DFT results

Within PBE, alpha-MoSi2 [I4/mmm] (+1.5% biaxial strain in the (110) plane) is found to have an atomic volume of 13.9 Å³/atom. In experiments on unstrained MoSi2 (I4/mmm), the volume is 13.42 Å³/atom (diffraction).
tetragonal Ba2Sc2MnO6 [I4/mmm] was studied in PBEsol, where its magnetic moment equals 0.35 μB/atom.
orthorhombic TaTiSi2 [Cmmm] was studied in WC, where its electronic DOS in a window of about ±0.2 eV centered on the Fermi energy equals 0.544 states/eV per atom and its mean carrier speed at the Fermi energy equals 4.417 10⁵ m/s.
tetragonal Au2CuSn [P4mm] was studied in PBEsol (remark: doubtful), where its mean carrier speed at the Fermi energy equals 9.381 10⁵ m/s.
Within GW (G₀W₀@PBE), LuYO3 [P3m1] (remark: doubtful) is found to have a calculated Eg (direct) of 4.390 eV.
Within PBEsol, cubic ZrH2 is found to have a wavenumber of the lowest-lying optical phonon at the Brillouin zone centre (negative if imaginary) of 1082 1/cm.
Within LDA, hexagonal BeGeN2 [P-6m2] (remark: doubtful) is found to have a wavenumber of the lowest-lying optical phonon at the Brillouin zone centre (negative if imaginary) of -397.7 1/cm.
Within rev-vdW-DF2, NbWMo2Se8 [Pmm2] (+3% biaxial strain in the (010) plane) (remark: doubtful) is found to have an electronic DOS in a window of about ±0.4 eV centered on the Fermi energy of 0.278 states/eV per atom.
KYF4 [R-3m] was studied in PBE, where its atomic volume equals 16.5 Å³/atom. When KYF4 (P32) is measured, the volume is 15.83 Å³/atom (293 K, diffraction).
Within PET-OMAD-S (machine-learned potential), Bi2O3 [P-3m1] (at 1.5 GPa) (remark: without LO-TO splitting) is found to have a top zone-centre optical mode of 411 1/cm.
Within PBE, tetragonal CrMoO6 [P4/mmm] is found to have an a-axis lattice constant of 5.245 Å, a c-axis length of 3.739 Å, a mass per unit volume of 3.938 g/cm^3 and an average nearest-neighbor distance ⟨dNN⟩ of 1.830 Å.
An isolated sheet of SbP was studied in PBEsol, where its average nearest-neighbor distance ⟨dNN⟩ equals 2.407 Å, its thickness between the outermost atoms equals 2.763 Å, its a-axis lattice constant equals 4.412 Å, its unit cell dimension b equals 11.65 Å and its average Sb-site bond length (3 nearest neighbors) equals 2.731 Å.
Within PBEsol, orthorhombic W2MoSi6 [C222] ((100) biaxial strain, ε = -1.2%) is found to have a wavenumber of the lowest-lying optical phonon at the Brillouin zone centre (negative if imaginary) of 158.9 1/cm.
BaSrHfTiO6 [Cm] (+2% uniaxial strain along [001]) was studied in r²SCAN, where its strain energy equals 4.239 meV per atom and its uniaxial tensile stress (negative in compression) equals 5.325 GPa.
Within PBEsol, tetragonal Pb3HgSnS5 [I4mm] is found to have a mass per unit volume of 7.502 g/cm^3, an average nearest-neighbor distance ⟨dNN⟩ of 2.755 Å, an a-axis lattice constant of 4.122 Å, a c-axis length of 28.70 Å and an average Hg-site bond length (2 nearest neighbors) of 2.662 Å.
monoclinic La2Ag2ZnSn [Pc] (in the unit cell of La2Pd2ZnSn) was studied in PBEsol, where its electronic DOS in a window of about ±0.4 eV centered on the Fermi energy equals 0.715 states/eV per atom.
Within LDA, orthorhombic PbSnAsF [Amm2] (in the unit cell of PbSnPF) is found to have an electronic DOS in a window of about ±0.2 eV centered on the Fermi energy of 0.336 states/eV per atom and a mean carrier speed at the Fermi energy of 6.237 10⁵ m/s.
monoclinic TlAlH4 [C2/c] was studied in SevenNet-l3i5 (machine-learned potential), where its wavenumber of the lowest-lying optical phonon at the Brillouin zone centre (negative if imaginary) equals 21.84 1/cm.
Within PET-OMat-S (machine-learned potential), cubic CsPbCl3 [Pm-3m] is found to have an atomic volume of 37.7 Å³/atom. As measured, it has a volume of 35.22 Å³/atom (diffraction).
Within r²SCAN, tetragonal Sr3HfTiO7 [I4mm] is found to have a me* of 0.72 m_0.
Within PET-OMat-S (machine-learned potential), trigonal In2GaAlP4 [P3m1] is found to have a formation energy per atom of -0.34 eV per atom.
Within LDA, monoclinic WGe2SiO8 [C2/m] is found to have an average W-site bond length (6 nearest neighbors) of 1.965 Å.
Within LDA, cubic AlF3 [Pm-3m] ((001) biaxial strain, ε = -2%) (remark: doubtful) is found to have a mh* (harmonic average over directions) of 2.411 m_0.
TiZr2VN4 [P4mm] was studied in PBE, where its mass per unit volume equals 6.420 g/cm^3, its average nearest-neighbor distance ⟨dNN⟩ equals 2.106 Å, its a-axis lattice constant equals 3.145 Å, its c-axis length equals 8.818 Å and its average Ti-site bond length (6 nearest neighbors) equals 2.195 Å.
Within r²SCAN+D3(BJ), tetragonal LaBiAl2O6 [P42/mcm] ((001) biaxial strain, ε = -1%) is found to have an atomic volume of 10.5 Å³/atom.
Within GFN1-xTB (tight binding), orthorhombic Al4P2AsSb [Pmm2] (at a pressure of 2 GPa) is found to have an atomic volume of 21.6 Å³/atom.
cubic BaCaTi2O6 [Fm-3m] (in the unit cell of BaSrTi2O6) was studied in MACE-MPA-0+D3(BJ) (machine-learned potential), where its Hill-averaged shear modulus GH equals 106.0 GPa, its E_VRH equals 263.7 GPa, its elastic stiffness c11 equals 300.8 GPa, its elastic stiffness c12 equals 107.3 GPa, its elastic stiffness c44 equals 112.7 GPa and its Poisson's ratio (Voigt–Reuss–Hill average) equals 0.244.
An isolated sheet of InS (in-plane uniaxial ε = -0.75%, ⊥ shortest lattice translation) was studied in PBEsol, where its average nearest-neighbor distance ⟨dNN⟩ equals 2.509 Å, its thickness between the outermost atoms equals 5.166 Å, its shortest In–neighbor distance in the first coordination shell equals 2.509 Å, its longest In bond length in the first coordination shell equals 2.769 Å and its lateral strain ε_lat (in-plane) equals 0.232 %.
monoclinic ScInN2 [C2/m] was studied in HSE06, where its calculated Eg (direct) equals 2.605 eV.
monoclinic InAlN2 [Cm] was studied in PET-OMAD-S (machine-learned potential), where its atomic volume equals 12.8 Å³/atom.
An isolated sheet of ZrTiSe2Te2 was studied in r²SCAN (remark: without LO-TO splitting), where its top zone-centre optical mode equals 279 1/cm.
trigonal CdZnS2 [P3m1] (in the unit cell of CdZnSe2) was studied in PBE0, where its calculated band gap Eg equals 2.59 eV.